- YGaAlN3 (Cm): PET-MAD-S 1.6+D3(BJ) (machine-learned potential) lowest zone-center optical phonon frequency (negative if imaginary) 138.1 1/cm
- tetragonal Au3Li (I4/mmm), (001) plane strained biaxially by +2.25%: GGA-PBE D(E) averaged from about 0.2 eV below to about 0.2 eV above E_F 0.274 states/eV per atom, mean Fermi velocity ⟨v_F⟩ 10.00 10⁵ m/s, E_strained − E_unstrained 5.293 meV/atom, mean in-plane stress σ_∥ (positive = tensile) 1.942 GPa
- CaF2 (Pnma), at 2.5 GPa: PBEsol+D3(BJ) enthalpy difference with respect to the cubic fluorite structure 5.810 meV/atom
- tetragonal In4NPAs2 (P-42m): GFN1-xTB (tight binding) (remark: without LO-TO splitting) top zone-centre optical mode 376 1/cm
- Sc3InN4 (Fmmm): GGA-PBE a-axis lattice constant 6.437 Å, lattice parameter b 9.176 Å, unit-cell edge length c 12.92 Å, crystal density 5.321 g/cm^3, avg. NN distance r_NN 2.252 Å
- trigonal ordered In0.75Ga0.25Se (P3m1), uniaxially strained by +1% along [1-100]: PBE+D3(BJ) mean ε_trans -0.252 %
- monoclinic TaPb2LaO6 (C2/m), (001) plane strained biaxially by +3%: GGA-PBE orientationally averaged effective hole mass (harmonic average) 0.783 m_e
- orthorhombic Al3Ga3P4As2 (Pmm2), under uniaxial strain of +2% in the [010] direction, other dimensions fixed: r²SCAN calculated minimum direct energy gap 1.595 eV
- monoclinic Sn2InCuAg4 (Pm), (010) plane strained biaxially by -2%: r²SCAN longest Cu–neighbour distance in the first coordination sphere 3.380 Å, relative change in the (010) interplanar spacing 2.390 %
- rhombohedral ordered Mg0.5Zn0.5HfO3 (R3): LDA lowest zone-center optical phonon frequency (negative if imaginary) 121.4 1/cm, mean clamped-ion dielectric constant 4.333, n_avg (long-wavelength limit, mean over directions) 2.082, signed birefringence (n_ε − n_ω) -0.136
- MgSnO2 (Imma), -1.2% uniaxial strain along [010]: PBE+D3(BJ) (remark: doubtful) orientationally averaged effective hole mass (harmonic average) 0.490 m_e
- monoclinic ordered Al0.25In0.75N (Cm), (010) plane strained biaxially by -2.25%: r²SCAN a-axis lattice constant 12.32 Å, lattice parameter b 3.495 Å, unit-cell edge length c 5.821 Å, crystal density 6.404 g/cm^3, avg. NN distance r_NN 2.006 Å, shortest N–neighbor distance in the first coordination shell 1.885 Å
- monoclinic ordered Ge0.75Si0.25O2 (C2/m), uniaxially strained by -1.6% along [001]: GGA-PBEsol effective mass of electrons 0.28 m_e
- trigonal ordered Cd0.25Zn0.75S0.875Se0.125 (P3m1), (0001) plane strained biaxially by -1.6%: GGA-PBEsol a-axis lattice constant 3.817 Å, unit-cell edge length c 25.91 Å, crystal density 4.675 g/cm^3, avg. NN distance r_NN 2.344 Å, shortest S–neighbor distance in the first coordination shell 2.301 Å, longest S–neighbour distance in the first coordination sphere 2.483 Å
- tetragonal InS (I4/mcm): SCAN (remark: doubtful: it includes the strain energy of another functional's geometry) enthalpy of formation -0.56 eV per atom; vs lab value: InS (Pnnm): formation enthalpy -138.1 kJ/mol (298.15 K)
- monoclinic GeSi2 (Cm): GGA-PBEsol shortest Ge–neighbor distance in the first coordination shell 2.391 Å, longest Ge–neighbour distance in the first coordination sphere 2.445 Å
- rhombohedral BiSbTe3 (R3m): GW (G0W0 from PBE) calculated minimum direct energy gap 0.274 eV
- orthorhombic ordered HfSn0.5Ge0.5O4 (Immm), (100) plane strained biaxially by +0.5%: GGA-PBE E_strained − E_unstrained 0.577 meV/atom, mean in-plane stress σ_∥ (positive = tensile) 1.549 GPa
- orthorhombic MoWNbSi6 (Imm2): r²SCAN V/N 13.8 A^3/atom
- rhombohedral GaIn2YO6 (R3): r2SCANh calculated band gap 3.37 eV
- hexagonal Cr5TaN6 (P-6m2): GGA-PBE V/N 8.6 A^3/atom
- cubic NaKO (F-43m), at 20 GPa: HSE06@PBE calculated minimum direct energy gap 5.013 eV
- beta-Ta (P42/mnm), -0.5% biaxial strain in the (001) plane: GGA-PBE V/N 18.6 A^3/atom; vs lab value: unstrained Ta (P-421m): volume 18.41 Å³/atom (diffraction)
- trigonal Zr2HfPb3O9 (P3m1), (0001) plane strained biaxially by -1.5%: HSE06@PBE calculated band gap 4.09 eV